First-principles data

Q: What does rev-vdW-DF2 give for tetragonal SrTiO3 (I4/mcm, No. 140)?
A: The calculated VBM–CBM gap is 1.83 eV.
Experiment gives it a band gap of 3.22 eV (perovskite, single crystal, 8 K, photoluminescence).

Task: estimate the DFT (PBEsol) result for trigonal InAlSb2 (P3m1, No. 156).
Answer: calculated VBM–CBM gap 0.41 eV

Task: estimate the HSE06 hybrid DFT result for a free-standing 2D crystal of rhombohedral GeBi2Te4 (R3m, No. 160) (1 layer).
Answer: calculated VBM–CBM gap 0.56 eV
Experimentally, bulk GeBi2Te4 (R-3m) has a band gap of 0.2 eV (0 K).

Q: What does HSEsol give for the (001) surface of PbF2 (P212121) (4.0 Å film)?
A: The calculated VBM–CBM gap is 6.16 eV.
When bulk PbF2 (cubic, Fm-3m) is measured, the band gap is 5.0 eV.

Task: estimate the HSE06@PBE result for cubic CsPbBr3.
Answer: calculated VBM–CBM gap 2.16 eV

Q: What does DFT (PBE) give for MgPbSSe (R3m)?
A: The calculated VBM–CBM gap is 0.84 eV.

Q: What does HSE06@PBE give for In2AlSb3 (I-4m2)?
A: The calculated VBM–CBM gap is 0.77 eV.

Q: What does HSE06@PBE give for AlBP2 (Pmc21)?
A: The calculated VBM–CBM gap is 1.02 eV.

Task: estimate the HSE06+D3(BJ) result for a film with its surfaces parallel to the (110) planes of ZnS (about 10 Å thick, with Se for the outermost S).
Answer: calculated VBM–CBM gap 3.25 eV

Task: estimate the DFT (PBE) result for a sheet of Sb2Te2Se.
Answer: calculated VBM–CBM gap 0.78 eV

Task: estimate the DFT (PBEsol) result for the (100) monoclinic AuIn4 surface (C2/m, No. 12) (6.1 Å film).
Answer: calculated VBM–CBM gap 0.00 eV

Task: estimate the HSE06@PBE result for diamond (C).
Answer: calculated VBM–CBM gap 5.23 eV
Experimentally, it has a band gap of 5.47 eV (diamond).